Simulation summary

alpha-Sr2VO4 in I4/mmm, (001) surface, 12.6 Å film / r2SCAN+rVV10 / calculated band-gap energy 0.00 eV; vs measured: Sr2VO4 (I4/mmm): band gap = 0.2 eV (film, optical conductivity)